| crystal | symmetry | system | method | remark | result | experiment |
|---|---|---|---|---|---|---|
| AlBN2 | Pc | (010)-oriented surface, 5.6 Å thick | r²SCAN | - | ionization energy 5.14 eV | - |
| PtNbS2Se2 | Cm | - | rev-vdW-DF2 | doubtful: it relaxed to a cell whose proportions differ from the given one's by over 8% | volume 20.4 Å³ per atom | - |
| CuAsSe2 | Pnma | neutral Cu interstitial, 32-atom cell, from the pure elements | HSE06+D3(BJ) | doubtful: it includes the strain energy of another functional's geometry | formation energy 0.66 eV | - |
| K2NiF4-type distrontium ruthenate | - | substitutional P impurity at the Ru site (P_{Ru}), 1/5 substitution | PBEsol+DMFT | - | largest lasting moment of a d shell in the paramagnet 0.753 μB; largest instantaneous moment of a d shell 1.637 μB | - |
| Zn2MgO3 | P3m1 | - | PBE0 | - | computed widest gap near the Fermi level 3.666 eV; computed gap between filled and empty levels 3.666 eV | Zn2MgO3 (alloy, P63mc): band gap = 3.99 eV (film, optical transmission) |
| HgP2 | P43212 | substitutional Te impurity at the P site (Te_{P}) (next to 2 P), 1/32 substitution | r²SCAN+SOC | doubtful: it includes the strain energy of another functional's geometry | substitution energy 1.41 eV | - |
| Co2PtNi2Al5 | P4/mmm | - | HSE | - | density of states within about 0.2 eV of the Fermi level 0.240 states/eV per atom | - |
| Ge2SeTe | Pmc21 | sheet, 2L | rev-vdW-DF2 | doubtful: the cells may differ in a second way, such as a distortion that only some of them made, so their differences needn't come from the stated change | cleavage energy 0.46 J/m² | - |